Computed values

At the HSE level, LaGaTeSe (Pm) shows an average volume per atom of 27.1 Å^3/atom.
According to HSE06+D3(BJ), La2S2Te (R3m) has a theoretical band gap Eg of 2.06 eV.
According to PBEsol+D3(BJ), Li2CdSnS4 (lithium cadmium tin sulfide) (I-42m) (remark: without LO-TO splitting) has a maximum zone-center phonon frequency (no LO-TO splitting) of 450 cm⁻¹.
According to PET-OMat-S (machine-learned potential), SnTe (tin telluride) (I4_1md) has an average volume per atom of 33.3 Å^3/atom. In the lab, SnTe (Fm-3m) shows a volume of 31.11 Å³/atom (diffraction).
At the r²SCAN level, Y4CoCuS2 (yttrium cobalt copper sulfide) (Amm2) shows a ΔEf of -1.22 eV/atom.
According to GGA-PBEsol, MgCd2Zn2O5 (I-4m2) has a k (193 nm) of 0.623.
At the PET-OMat-S+D3(BJ) (machine-learned potential) level, C16H11ClO (P1) (+1.5% uniaxial strain parallel to [010]) shows a strain energy of 0.125 meV/atom and a σ_uniaxial (tensile > 0) of 0.126 GPa.
At the HSE level, V2MoO6 (vanadium molybdenum oxide) (P-31m) (at the lattice parameters of Ta2MoO6) (remark: doubtful) shows a theoretical band gap Eg of 0.98 eV.
According to GGA-PBEsol, intermetallic WRh2Al (P4/mmm) has an incompressibility of 259 GPa.
At the HSE06+D3 level, β-GaS (P63/mmc) (-1.5% uniaxial strain along [11-20]) shows an electron effective mass of 0.50 m₀.
According to DFT-LDA, intermetallic NiPt3 (P4/mmm) (remark: not the ground state) has a density of states within about 0.2 eV of the Fermi energy of 1.837 states/eV per atom, a Fermi velocity averaged over the Fermi surface of 3.041 10⁵ m/s, a spin polarization near EF of -13.28 % and a maximum site-projected spin moment of 0.431 μB.
At the PET-OMAD-S (machine-learned potential) level, CdHgSSe (Ima2) ((001) biaxial strain, ε = +3%) shows an average volume per atom of 27.0 Å^3/atom.
According to r²SCAN, intermetallic Ba3NaMg4 (P4/mmm) has an average volume per atom of 38.6 Å^3/atom.
According to r2SCAN+SOC, intermetallic Au8Ag3 (C2/m) (remark: doubtful: it includes the strain energy of another functional's geometry) has a ΔEf of -0.06 eV/atom.
At the GGA-PBEsol level, TiMo2Si3Ge3 (C2) (-1.2% uniaxial strain parallel to [010]) shows a density of states within about 0.2 eV of the Fermi energy of 0.403 states/eV per atom, a strain energy of 2.113 meV/atom and a σ_uniaxial (tensile > 0) of -4.074 GPa.
At the HSE12s level, intermetallic CaIr2Pb7 (I4/mmm) shows a density of states within about 0.2 eV of the Fermi energy of 0.425 states/eV per atom.